Computed values

crystal & symmetry & case & theory & remark & result & measured \\
\hline
Ti3GeO8 & Cmmm & - & DFT (PBE) & - & calculated energy band gap 1.50 eV & - \\
ordered Sn$_{0.5}$Si$_{0.5}$O$_2$ & C2, no. 5 & +1.6% uniaxial strain along [010] & DFT (PBEsol) & - & cell parameter a 5.230 Å; lattice parameter b 9.460 Å; c 8.839 Å; density 3.202 g/cm3; ⟨d$_{NN}$⟩ 1.700 Å; shortest Sn–X distance (X in the first shell) 1.917 Å & - \\
platinum zinc silicide (Pt$_4$Zn$_3$Si$_3$) & P2/m, no. 10 & - & PET-OMAD-S (machine-learned potential) & - & E$_{form}$ -0.55 eV per atom & - \\
TiTa2WAl8 & Imm2 & - & DFT (PBEsol) & - & cell parameter a 3.900 Å; lattice parameter b 3.945 Å; c 24.21 Å; density 7.220 g/cm3; ⟨d$_{NN}$⟩ 2.695 Å & - \\
barium manganese bismuth oxide (Ba$_2$Mn$_2$Bi$_2$O) & P6$_3$/mmc, no. 194 & - & PET-OMat-S (machine-learned potential) & not the ground state & cell volume per atom 30.5 A^3/atom & volume 28.68 Å³/atom (diffraction) \\
NbSTe & P6$_3$mc, no. 186 & - & PBE+D3(BJ) & - & electronic DOS in a window of about ±0.2 eV centered on the Fermi energy 1.106 states/eV per atom & - \\
Ag-Co-Al compound AgCoAl & I4mm, no. 107 & - & DFT (PBEsol) & - & cell parameter a 2.884 Å; c 9.664 Å; density 8.007 g/cm3; ⟨d$_{NN}$⟩ 2.487 Å; shortest Co–X distance (X in the first shell) 2.378 Å; longest center-to-vertex distance in the Co coordination polyhedron 2.378 Å & - \\
Zn2SeTe & P-4m2 & - & HSE06 hybrid DFT & - & calculated energy band gap 1.82 eV & ZnSe0.5Te0.5 (alloy, F-43m): band gap 2.12 eV \\
BiAlO3 & I4/mcm & - & SevenNet-0 (machine-learned potential) & - & E$_{form}$ -2.09 eV per atom & - \\
zinc indium aluminum oxide (Zn$_2$InAl$_3$O$_8$) & Cm, no. 8 & - & PBEsol+D3(BJ) & - & E$_{form}$ -2.37 eV per atom & - \\
W4S7Se & P3m1 & - & SevenNet-0+D3(BJ) (machine-learned potential) & - & cell volume per atom 17.7 A^3/atom & - \\
MnFeV4O12 & C2 & - & r2SCAN meta-GGA & - & total magnetic moment per atom 0.50 μB per atom & - \\